Within HSE06@PBE, BrF3 (Cmc21) is found to have a calculated energy gap of 3.76 eV.
Within DFT-PBE, Ag₅AuSn₂ (Pmm2) is found to have a heat of formation of -0.04 eV atom⁻¹.
Within AM05, ordered MnSe₀.₅Te₀.₅ (P6̄m2) (-3.6% uniaxial strain along [0001]) is found to have a mean magnitude of the group velocity on the Fermi surface of 3.079 10⁵ m/s and a largest local spin magnetic moment μ_spin of 3.723 μ_B.
Sn2TiGeS4Se4 (C2) was studied in DFT-r2SCAN, where its heat of formation equals -0.57 eV atom⁻¹.
Within DFT (LDA), Mn₂NCl (P3m1) (-1.2% biaxial strain in the (0001) plane) is found to have a density of electronic states g(E) within roughly 0.2 eV on either side of the Fermi level of 0.649 states/eV per atom, a mean magnitude of the group velocity on the Fermi surface of 1.920 10⁵ m/s, a DOS spin polarization near EF of 33.96 % and a largest local spin magnetic moment μ_spin of 3.452 μ_B.
Within PET-OMat-S (machine-learned potential), wurtzite HgTe (P6₃mc) is found to have an elastic stiffness coefficient c44 of 11.38 GPa, a VRH Poisson's ratio of 0.317, a longitudinal acoustic velocity (polycrystalline average) of 2.589 km s⁻¹, a vt (polycrystal) of 1.341 km s⁻¹ and a Debye temperature derived from elastic moduli of 134.1 K. Experimentally, HgTe (F-43m) has a Poisson's ratio of 0.344 (isotropic average of measured elastic constants), a longitudinal speed of sound of 2.76 km/s (298 K) and a Debye temperature of 138 K.
1T-TiSe₂ (P3̄m1) (at 1.5 GPa) was studied in r2SCAN+rVV10, where its calculated energy gap equals 0.00 eV. Experimentally, TiSe2 (1T, normal state (1x1x1), P-3m1) at ambient pressure has a band gap of 0.07 eV (300 K, earlier equilibrium experiments).
Within DFT-r2SCAN, YSc₃InN₅ (Cm) (+2.4% uniaxial strain along [010]) is found to have a calculated minimum direct energy gap of 1.629 eV.
Within revTPSS, CsLaMoO₅ (P4/nmm) (at 6 GPa) is found to have a calculated minimum direct energy gap of 3.321 eV.
Within DFT-PBEsol, SrY2CoO5 (Immm) (spins alternating (001) planes) is found to have a density of electronic states g(E) within roughly 0.4 eV on either side of the Fermi level of 0.174 states/eV per atom, a largest local spin magnetic moment μ_spin of 1.704 μ_B and an energy difference ΔE relative to the calculation started from ferromagnetic (FM) order of -7.26 meV per Co atom.
Within PBE+D3(BJ), Se (P3₁21) (-0.75% biaxial strain in the (0001) plane) is found to have an a of 4.035 Å, a c-axis lattice parameter of 5.152 Å, a mass density of 5.415 g cm⁻³, an average nearest-neighbor distance of 2.445 Å, a shortest Se nearest-neighbour distance of 2.445 Å and a longest Se–X distance (X = first-shell neighbor) of 2.445 Å. In the lab, unstrained Se (P3121) shows a = 4.366, c = 4.954 Å (powder, X-ray diffraction reference card). In the lab, unstrained Se (hexagonal (metallic), P3121) shows a density of 4.79 g/cm³.
Al3GaSb2As2 (Cmm2) (+3.6% biaxial strain in the (001) plane, other dimensions held) was studied in DFT (LDA) (remark: doubtful: the gap is so narrow that the bands may be inverted), where its electron effective mass equals 0.11 m0.
Within MS2, Ta₂WC₃ (P3̄m1) is found to have a density of electronic states g(E) within roughly 0.2 eV on either side of the Fermi level of 0.367 states/eV per atom.
In₂V₂O₃S₃ (C2) was studied in vdW-DF-C09, where its calculated energy gap equals 0.00 eV.
delta-Ni₂Al₃ was studied in revPBE, where its calculated energy gap equals 0.00 eV.
Within DFT (LDA), Mg₂HgS₂Se (Cm) is found to have a bulk modulus of 59 GPa.
A 2D sheet of MoSeTe (+0.75% biaxial strain in its plane) was studied in DFT-PBEsol, where its average nearest-neighbor distance equals 2.595 Å, its thickness excluding van der Waals radii equals 3.903 Å, its shortest Mo nearest-neighbour distance equals 2.497 Å and its longest Mo–X distance (X = first-shell neighbor) equals 2.828 Å.
chalcopyrite AgInSe₂ was studied in PET-OMat-S (machine-learned potential), where its lowest zone-center optical phonon frequency (negative if imaginary) equals 28.91 cm^-1.
GeSb₂SeTe₃ (R3m) (-1.5% uniaxial strain along [11-20]) was studied in optB88-vdW, where its volume per atom equals 31.3 Å3/atom.
Within TASK, Mo2SeTe3 (P-3m1) (P-3m1 order with 20% unlike pairs) is found to have a directional harmonic mean hole mass ⟨1/mh*⟩⁻¹ of 1.037 m0.
ZrN (P6₃/mmc) was studied in DFT-PBE (remark: without LO-TO splitting), where its top zone-centre optical mode equals 617 cm^-1.
Mo₃ReS₈ (P6̄m2) (+2% biaxial strain in the (0001) plane) was studied in PBE+D3(BJ), where its volume per atom equals 17.7 Å3/atom.
SnSSe (C2/m) (+2% uniaxial strain along [010]) was studied in PBE+D3(BJ), where its a equals 13.37 Å, its unit-cell parameter b equals 3.827 Å, its c-axis lattice parameter equals 6.453 Å, its mass density equals 5.242 g cm⁻³, its average nearest-neighbor distance equals 2.628 Å and its shortest Se nearest-neighbour distance equals 2.694 Å.
Within revPBE, NiAs-type PtSn is found to have a volume per atom of 21.1 Å3/atom. Measurements on PtSn (P63/mmc) find a volume of 19.81 Å³/atom (diffraction).
Within DFT-PBEsol, ordered W₀.₇₅Mo₀.₂₅O₃ (I4mm) (+2.4% biaxial strain in the (001) plane, other dimensions held) (remark: doubtful: the gap is so narrow that the bands may be inverted) is found to have an electron effective mass of 0.23 m0.
Na2AgI3 (P-3m1) was studied in DFT-PBEsol, where its calculated minimum direct energy gap equals 2.355 eV.
Li₆CoMnN₄ (I222) (+1.5% biaxial strain in the (001) plane) was studied in AM05 (remark: doubtful), where its density of electronic states g(E) within roughly 0.4 eV on either side of the Fermi level equals 0.406 states/eV per atom.
Within DFT (LDA), orthorhombic NiGe (+1.5% shear strain between [001] and [100]) is found to have a density of electronic states g(E) within roughly 0.2 eV on either side of the Fermi level of 0.304 states/eV per atom.
Within DFT-PBEsol, PbGe₄Si₇ (Cm) (remark: without LO-TO splitting) is found to have a top zone-centre optical mode of 477 cm^-1.
HfSSe (C2/m) (at 6 GPa) was studied in r2SCAN+rVV10, where its lowest zone-center optical phonon frequency (negative if imaginary) equals 61.97 cm^-1.
Within SCAN, CaF2-type CoSi₂ (+1% biaxial strain in the (001) plane) is found to have a density of electronic states g(E) within roughly 0.2 eV on either side of the Fermi level of 0.326 states/eV per atom and a mean magnitude of the group velocity on the Fermi surface of 7.839 10⁵ m/s.
Within SevenNet-l3i5 (machine-learned potential), CrFeCuIn (P4mm) (remark: not the ground state) is found to have a heat of formation of 0.33 eV atom⁻¹.